DFT results

orthorhombic ZnSb in Pbca by r2SCAN+rVV10 => volume per atom 25 Å³ per atom; vs measured: volume = 24.41 Å³/atom (diffraction)
C₆H₄N₁₀S₂Zn in C2/c by r2SCAN+rVV10 => volume per atom 13 Å³ per atom; vs measured: volume = 13.01 Å³/atom (173 K, diffraction)